Computed values

Task: estimate the PBE0 result for wurtzite aluminium phosphide.
Answer: calculated electronic band gap 3.38 eV
When AlP (F-43m) is measured, the band gap is 2.45 eV (300 K, indirect absorption edge).